Computed values

r2SCAN meta-GGA gives tetragonal Hf4Ag3 in No. 139 an enthalpy of formation of -0.09 eV/atom.

r²SCAN+rVV10 gives Li2CoCl4 in Imma an enthalpy of formation of -1.66 eV/atom.

r2SCAN meta-GGA predicts that orthorhombic ScAlSi in No. 62 has an enthalpy of formation of -0.59 eV/atom.

HSE06 hybrid DFT predicts that tetragonal K2MgZnF6 in No. 123 has an enthalpy of formation of -3.06 eV/atom.

r2SCAN meta-GGA gives Y6NiIn2 in Immm an average volume per atom of 27.9 Å3/atom.

r²SCAN+U predicts that monoclinic Cs5Co2F12 in No. 10 (remark: the magnetic order is undecided) has a maximum atomic magnetic moment μ_max of 3.12 μ_B, a magnetic polarization J of 0.15 T and an energy by which FM order is favored over the best competing order of 0.0 meV per magnetic atom.

r²SCAN+U gives Li3Co2TaO6 in Fddd a ρ of 6.17 g cm⁻³ and a formation energy with respect to competing phases of 7 meV atom⁻¹.

r2SCAN meta-GGA predicts that rhombohedral RbZn2(BO3)Cl2 in No. 155 has a net spin moment of 0.00 μ_B/atom.

GGA-PBE predicts that orthorhombic ScRh2P in No. 62 has a ρ of 7.76 g cm⁻³, a formation energy with respect to competing phases of -28 meV atom⁻¹, a cohesive energy of 5.82 eV/atom and a total density of states (TDOS) at EF of 0.61 per eV per atom.

r²SCAN+rVV10 gives BaZnS2 in Pnma a net spin moment of 0.00 μ_B/atom.

HSE06 hybrid DFT gives cubic Na2NiCl6 in No. 225 a calculated energy gap of 1.35 eV.

r2SCAN meta-GGA predicts that trigonal Cs2LiGaF6 in No. 164 has a ρ of 4.47 g cm⁻³, a formation energy with respect to competing phases of -23 meV atom⁻¹ and a cohesive energy of 4.19 eV/atom.

r2SCAN meta-GGA predicts that tetragonal LiMgCu in No. 107 has a calculated energy gap of 0.00 eV.

HSE06 hybrid DFT predicts that MnS in P63mc has an enthalpy of formation of -1.21 eV/atom. In the lab, MnS (amorphous) shows a formation enthalpy of -51.1 kcal/mol, or -1.11 eV/atom (298 K, precipitated).

RPBE gives hexagonal Pr5Pt3Au in No. 193 (compare: mixture) (remark: 4f levels left out) a bandgap computed using the RPBE functional of 0.00 eV.

GGA-PBE predicts that K2SO4 in P-3m1 has a ρ of 2.42 g cm⁻³, a formation energy with respect to competing phases of 19 meV atom⁻¹ and a cohesive energy of 4.32 eV/atom. In experiments on K2SO4 (orthorhombic, Pnma), the density is 2662 kg/m³, or 2.662 g/cm³ (298 K).

r²SCAN+rVV10 gives Sr3Ga2As4 in C2/c a ρ of 4.85 g cm⁻³, a formation energy with respect to competing phases of -7 meV atom⁻¹ and a cohesive energy of 3.74 eV/atom. In experiments on it, the density is 4.847 g/cm³ (single crystal, 200 K, calculated from X-ray cell).

r²SCAN+rVV10 predicts that tetragonal RbBr2 in No. 139 has an enthalpy of formation of -1.34 eV/atom.

r2SCAN meta-GGA gives TlLa2CuSe4 in Cmcm an average volume per atom of 28.9 Å3/atom.

r2SCAN meta-GGA gives cubic LiThIr2 in No. 225 (without spin polarization) a ρ of 14.07 g cm⁻³, a cohesive energy of 5.91 eV/atom and a total density of states (TDOS) at EF of 0.418 per eV per atom.

r²SCAN+U+rVV10 predicts that monoclinic RbVWCl6 in No. 8 has a net spin moment of 0.67 μ_B/atom.

r2SCAN meta-GGA predicts that Cu2ZnTcO6 in P-1 has an average volume per atom of 10.8 Å3/atom.

r²SCAN+U predicts that orthorhombic Tl7Fe2F11 in No. 44 has an average volume per atom of 18.4 Å3/atom.

r²SCAN+D4 gives As2O3 in P4122 an average volume per atom of 13.8 Å3/atom. Experimentally, As2O3 (P21/c) has a volume of 16.34 Å³/atom (298 K, diffraction).